Simulation summary

Calculations on CuBaSF (space group P4/nmm) with revTPSS yield an atomic volume of 18.7 A^3/atom.

Calculations on GdFe3B4O12 (space group R32) with optB88-vdW (remark: in its own antiferromagnetic order) yield a magnetization M of 0.00 Bohr magnetons per atom.

With CAM-B3LYP, we obtain for Ag2MoI4O14 (space group C2/c) (on the r2SCAN structure) a computed energy band gap of 6.21 eV.

With HSE06 hybrid DFT, we obtain for ScGdS3 (space group Pnma) an atomic volume of 21.5 A^3/atom. In the lab, it shows a volume of 21.24 Å³/atom (diffraction).